formula & space group & system & method & remark & result & observed \\
\hline
rhombohedral BaTiO$_3$ & - & substitutional Lu impurity at the Ba site, 1 in 9 & r2SCAN meta-GGA & - & lattice constant a 5.657 Å; lattice constant c 6.949 Å; change in volume per atom -0.960 % & - \\
PbSi$_2$Ge$_3$ & No. 20 & - & r2SCAN meta-GGA & - & shear modulus (Hill average) 47.70 GPa; Young's modulus (Hill average) 115.8 GPa; Poisson's ratio (Hill average) 0.213; longitudinal speed of sound in a polycrystal 4.871 km/s; transverse speed of sound in a polycrystal 2.940 km/s; elastic Debye temperature 334.9 K & - \\
ordered Cd$_{0.25}$Zn$_{0.75}$Se$_{0.75}$Te$_{0.25}$ & No. 160 & - & LC-ωPBE & - & computed widest gap near the Fermi level 6.239 eV; computed gap between filled and empty levels 6.239 eV & - \\
(110) VRuIrGa surface & No. 216 & 4.2 Å film & vdW-DF-cx & - & density of states within about 0.2 eV of the Fermi level 0.624 states/eV per atom & - \\
In$_2$GaAl$_3$P$_6$ & No. 156 & neutral vacancy on the In sublattice (site 2 of 2), 36-atom cell, from the pure elements & PET-OMat-S (machine-learned potential) & - & defect formation energy 3.6 eV & - \\
Co3AuSb12 & R-3 & - & vdW-DF-cx & - & density of states within about 0.4 eV of the Fermi level 0.441 states/eV per atom & - \\
Mg2B & C2/m & P substituting for B, 1 in 18 & r2SCAN meta-GGA & - & lattice constant a 5.469 Å; lattice constant b 3.157 Å; lattice constant c 11.26 Å; mean distance from the doped site to its 3 nearest neighbours 1.940 Å; change in volume per atom 1.455 % & - \\
InGa2AlSb4 & P-42m & neutral Al interstitial, 32-atom cell & DFT (PBEsol) & - & computed widest gap near the Fermi level 0.206 eV; computed gap between filled and empty levels 0.000 eV & - \\
ordered In$_{0.5}$Al$_{0.5}$Se & No. 2 & - & DFT (PBEsol) & - & lattice constant a 6.144 Å; lattice constant b 6.294 Å; lattice constant c 6.854 Å; density 4.811 g/cm³; mean distance to the nearest neighbour 2.564 Å; mean distance from Al to its 4 nearest neighbours 2.412 Å & - \\
ordered MoGe$_{0.5}$Si$_{1.5}$ & No. 99 & - & DFT (PBEsol) & - & energy of formation -0.5 eV per atom & - \\
BeAg2I4 (1 0 1) & I-42m & 5.6 Å thick film & SCAN+rVV10 & doubtful: it includes the strain energy of another functional's geometry & surface energy 0.2 J/m² & - \\
CaLa$_2$RuO$_6$ & No. 14 & neutral antisite Ca on the Ru sublattice, 40-atom cell & BEEF-vdW & - & computed widest gap near the Fermi level 1.617 eV; computed gap between filled and empty levels 0.000 eV & - \\
(10-10) Mg$_3$La$_3$PdAu$_2$ surface & No. 189 & 6.7 Å film & DFT (PBEsol) & - & density of states within about 0.2 eV of the Fermi level 0.890 states/eV per atom & - \\
HgGa$_4$Sb$_4$Se & No. 160 & substitutional Zn impurity at the Ga site (site 4 of 4), 1 in 16 & DFT-LDA & doubtful: it includes the strain energy of another functional's geometry & substitution energy 0.4 eV & - \\
CrZnSF$_5$ & No. 1 & substitutional Ga impurity at the Zn site (4-fold site), 1 in 4 & rMS-RPBEl & - & largest spin moment on one atom 2.870 μB & - \\
ZnAlGaSiAs$_4$ & No. 82 & - & r2SCAN meta-GGA & - & volume 22 Å³ per atom & - \\
Ti$_2$NbMn$_3$ & No. 123 & neutral antisite Mn on the Ti sublattice, 24-atom cell & r2SCAN meta-GGA & doubtful & mean outward shift of the defect site's first shell of neighbours 0.006 Å; largest shift of a host atom 0.086 Å & - \\
La6Sn2NO & Fm-3m & - & SOGGA & - & density of states within about 0.4 eV of the Fermi level 0.776 states/eV per atom & - \\
IrF$_3$ & No. 167 & - & rMS-RPBEl & doubtful: it includes the strain energy of another functional's geometry & energy of formation -1.0 eV per atom & formation enthalpy -1013 kJ/mol for Ir2F6 (0 K) \\
HP3-SiS$_2$ & - & - & CAM-B3LYP & - & computed widest gap near the Fermi level 7.305 eV; computed gap between filled and empty levels 7.305 eV & - \\
ZrZn$_3$ & No. 194 & substitutional Nb impurity at the Zr site, 1 in 6 & r2SCAN meta-GGA & - & substitution energy 0.9 eV & - \\
BiTe$_2$Br$_4$ & No. 2 & - & SCAN+rVV10 & doubtful: it includes the strain energy of another functional's geometry & energy of formation -0.6 eV per atom & - \\
Hf3S4Te2 & P-3m1 & neutral H interstitial, 36-atom cell & r2SCAN+D3(BJ) & - & density of states within about 0.4 eV of the Fermi level 0.235 states/eV per atom & - \\
WIr$_3$Co$_2$ & - & (110)-oriented film, about 8 Å thick (on the ordered crystal's own axes) & HISS & doubtful: the run may have ended in a false, metastable or unconverged electronic or spin state & work function 4.8 eV & - \\